First-principles data

crystal & space group & observed & functional & remark & top zone-centre optical mode [cm^-1] \\
\hline
LiBSiS4 & I-4 & - & SevenNet-l3i5 (machine-learned potential) & without LO-TO splitting & 610 \\
tricalcium tungstate (Ca3WO6) & R-3 & Ca3WO6 (P21/c): highest zone-centre phonon = 811 cm⁻¹ (powder, Raman) & PBEsol & without LO-TO splitting & 795 \\
CdZnSn2O6 (cadmium zinc tin oxide) & R3 & - & SevenNet-l3i5 (machine-learned potential) & without LO-TO splitting & 580 \\
Hg4S3Se & P3m1 & - & SevenNet-l3i5 (machine-learned potential) & without LO-TO splitting & 260 \\